Simulation summary

Task: estimate the HSE06 result for MgCN₂ (magnesium carbodiimide) in #166 ((112̄0) plane strained biaxially by +1%, remaining dimensions unchanged).
Answer: calculated lowest direct band-gap energy E_dir 5.871 eV, strain energy 2.017 meV/atom and mean biaxial stress (tension positive) 3.190 GPa

Task: estimate the B3LYP result for TaNO in I41md (-0.75% biaxial strain in the (001) plane).
Answer: calculated lowest direct band-gap energy E_dir 3.028 eV
In the lab, unstrained TaNO (C2/m) shows a smallest direct gap of 2.59 eV (powder, optical).

Task: estimate the GLLB-SC result for Mg₂CaSb₂ in #164 (at p = 4 GPa).
Answer: calculated lowest direct band-gap energy E_dir 2.357 eV

Task: estimate the HSE06 result for K₅H₄F in #166 (sheared by +3.6% between the [0001] and [112̄0] axes).
Answer: calculated lowest direct band-gap energy E_dir 4.742 eV, strain energy 1.140 meV/atom and shearing stress 0.463 GPa

Task: estimate the CAM-B3LYP+SOC result for Al₄PAsSb₂ in #160 (sheared by +3.6% between the [11̄00] and [112̄0] axes).
Answer: calculated lowest direct band-gap energy E_dir 3.544 eV, strain energy 4.833 meV/atom and shearing stress 1.696 GPa

Task: estimate the PBEsol result for Al₂In₃P₅ in #160.
Answer: calculated lowest direct band-gap energy E_dir 1.177 eV
Experiment gives Al2In3P5 (alloy, P63mc) a band gap of 2.23 eV (nanostructure, 300 K, photoluminescence).

Q: What does DD-PBE0 give for Ga₂InAl₂As₅ in #8 ((010) biaxial strain, ε = -1.2%)?
A: The calculated lowest direct band-gap energy E_dir is 1.352 eV.

Q: What does B3LYP give for SrHfF6 in Fm-3m?
A: The calculated lowest direct band-gap energy E_dir is 9.468 eV.

Task: estimate the LDA result for Ga₃SbN₂ in #36.
Answer: calculated lowest direct band-gap energy E_dir 1.104 eV

Q: What does DD-r²SCANH give for CdZn5SSe5 in Cm (+2.4% shear strain between [001] and [010])?
A: The calculated lowest direct band-gap energy E_dir is 2.798 eV.

Q: What does B3LYP give for Ga2BP3 in P3m1?
A: The calculated lowest direct band-gap energy E_dir is 2.150 eV.

Q: What does HSE06 give for pyrite platinum dinitride ((001) biaxial strain, ε = +0.8%)?
A: The calculated lowest direct band-gap energy E_dir is 2.450 eV.

Q: What does PBEsol0 give for InAlPSb in R3m (+2.4% uniaxial strain along [1-100], other dimensions held)?
A: The calculated lowest direct band-gap energy E_dir is 0.619 eV.

Q: What does rSCAN give for Ta₂AlLaO₈ in #65?
A: The calculated lowest direct band-gap energy E_dir is 3.163 eV.

Task: estimate the HSE06 result for AlTlPAs in #8.
Answer: calculated lowest direct band-gap energy E_dir 0.865 eV

Task: estimate the LDA result for Al₂Ag₂S₃Se in #5.
Answer: calculated lowest direct band-gap energy E_dir 1.548 eV

Task: estimate the evGW0@r²SCAN result for Sc2Te2Se in Cc (+1.5% shear strain between [010] and [001]).
Answer: calculated lowest direct band-gap energy E_dir 1.874 eV

Q: What does HSE06 give for GaInN₂ in #166?
A: The calculated lowest direct band-gap energy E_dir is 1.901 eV.
Experiment gives In0.5Ga0.5N (alloy, wurtzite, P63mc) a band gap of 1.75 eV (film, 295 K, optical absorption).

Task: estimate the PBEsol result for IrAsTe in #31 ((100) biaxial strain, ε = -2%).
Answer: calculated lowest direct band-gap energy E_dir 1.307 eV

Q: What does r²SCAN give for KNbSe3 in R-3?
A: The calculated lowest direct band-gap energy E_dir is 1.316 eV.

Q: What does HSE06 give for MoLuO₄I in #12?
A: The calculated lowest direct band-gap energy E_dir is 1.669 eV.

Task: estimate the r²SCAN+SOC result for Ru₂ZrSi in #225.
Answer: calculated lowest direct band-gap energy E_dir 0.448 eV

Q: What does r²SCAN+rVV10 give for SnMgNa₂Se₄ in #82 (at p = 1 GPa) (remark: doubtful: it relaxed to a cell whose proportions differ from the given one's by over 8%)?
A: The calculated lowest direct band-gap energy E_dir is 2.127 eV.

Q: What does r²SCAN give for AuKCl₂ in #194?
A: The calculated lowest direct band-gap energy E_dir is 3.947 eV.